r2SCAN predicts that LaMn10Si2 (C2) has a maximum sphere-projected spin moment of 3.51 μ_B, a mean spin-splitting energy over the uppermost 1 eV of the occupied bands of 0.085 eV, a splitting between spin-up and spin-down bands averaged over the bottom 1 eV of empty states of 0.067 eV, a largest transport spin polarization of 14 % and an energy of the lowest competing magnetic order relative to the lowest altermagnetic order of 6.3 meV per magnetic atom.

r2SCAN+rVV10 gives NiCoMnSe3 (No. 11) a maximum sphere-projected spin moment of 3.68 μ_B.

r2SCAN predicts that YbMn2As2 (No. 164) has a maximum sphere-projected spin moment of 3.98 μ_B.

r2SCAN+rVV10 gives CrSn4Se8 (No. 166) a maximum sphere-projected spin moment of 3.16 μ_B.

r2SCAN gives Sc3Mn (No. 63) a maximum sphere-projected spin moment of 3.84 μ_B.

r2SCAN predicts that Co2CuGe (No. 139) has a maximum sphere-projected spin moment of 1.17 μ_B.

r2SCAN+rVV10 predicts that UTe2I2 (No. 12) has a maximum sphere-projected spin moment of 2.19 μ_B.

r2SCAN+U+rVV10 gives NH4WCl6 (No. 15) a maximum sphere-projected spin moment of 0.64 μ_B, a mean spin-splitting energy over the uppermost 1 eV of the occupied bands of 0.047 eV and a splitting between spin-up and spin-down bands averaged over the bottom 1 eV of empty states of 0.035 eV.

r2SCAN predicts that V5Ru6Sb (C2/m) has a maximum sphere-projected spin moment of 0.76 μ_B.

r2SCAN predicts that FeRhAl2 (No. 123) has a maximum sphere-projected spin moment of 2.20 μ_B.

r2SCAN+U gives Na3Cr(CO3)(PO4) (No. 11) a maximum sphere-projected spin moment of 3.13 μ_B.

r2SCAN predicts that MnNi4Ga (No. 12) has a maximum sphere-projected spin moment of 3.49 μ_B.

r2SCAN gives Ti4Fe2In5 (No. 10) a maximum sphere-projected spin moment of 1.79 μ_B.

r2SCAN+U gives NaCuNiF6 (No. 163) a maximum sphere-projected spin moment of 1.77 μ_B.

r2SCAN predicts that LaTaVGe2 (I-4m2) has a maximum sphere-projected spin moment of 1.12 μ_B.

r2SCAN+U predicts that infinite-layer SrFeO2 has a maximum sphere-projected spin moment of 3.38 μ_B. In the lab, it shows an ordered moment of 3.6 μB (for Fe, 10 K, neutron powder diffraction).

r2SCAN predicts that Zr6FeZn (No. 139) has a maximum sphere-projected spin moment of 2.07 μ_B.

r2SCAN+rVV10 gives Li2PuAt6 (No. 162) a maximum sphere-projected spin moment of 4.53 μ_B.

r2SCAN predicts that Cr2Pd9Zn (No. 123) has a maximum sphere-projected spin moment of 3.39 μ_B.

r2SCAN+U predicts that Na5Cr3F14 (P21/c) has a maximum sphere-projected spin moment of 2.40 μ_B, a mean spin-splitting energy over the uppermost 1 eV of the occupied bands of 0.003 eV and a splitting between spin-up and spin-down bands averaged over the bottom 1 eV of empty states of 0.003 eV.

r2SCAN predicts that ZrTi2Al2 (No. 127) has a maximum sphere-projected spin moment of 0.87 μ_B.

r2SCAN+U gives Tl3CdMn2F9 (No. 164) a maximum sphere-projected spin moment of 4.24 μ_B.

r2SCAN predicts that Cu3O2(BO3) (No. 14) has a maximum sphere-projected spin moment of 0.59 μ_B, a mean spin-splitting energy over the uppermost 1 eV of the occupied bands of 0.028 eV, a splitting between spin-up and spin-down bands averaged over the bottom 1 eV of empty states of 0.017 eV and an energy of the lowest competing magnetic order relative to the lowest altermagnetic order of 2.3 meV per magnetic atom.

r2SCAN+U predicts that CoFeGe2O6 (No. 15) has a maximum sphere-projected spin moment of 3.47 μ_B.

r2SCAN+U gives Sr2NiTeO6 (No. 225) a maximum sphere-projected spin moment of 1.70 μ_B.

r2SCAN gives Hf2FeAl3 (No. 194) a maximum sphere-projected spin moment of 2.42 μ_B and an energy of the lowest competing magnetic order relative to the lowest altermagnetic order of -52 meV per magnetic atom.

r2SCAN predicts that Ta2Nb5Co6 (No. 166) has a maximum sphere-projected spin moment of 1.10 μ_B.

r2SCAN predicts that VNi2P2 (No. 164) has a maximum sphere-projected spin moment of 1.18 μ_B.

r2SCAN predicts that Cr2MnPd9 (No. 123) has a maximum sphere-projected spin moment of 4.26 μ_B.

r2SCAN+U gives FeB4O7 (P21/m) a maximum sphere-projected spin moment of 3.45 μ_B.

r2SCAN+U predicts that Li2MnSiO4 (lithium manganese orthosilicate) (No. 62) has a maximum sphere-projected spin moment of 4.08 μ_B and an energy of the lowest competing magnetic order relative to the lowest altermagnetic order of -3.3 meV per magnetic atom.

r2SCAN gives Fe4Sb12Te (No. 204) a maximum sphere-projected spin moment of 2.05 μ_B and an energy of the lowest competing magnetic order relative to the lowest altermagnetic order of -14 meV per magnetic atom.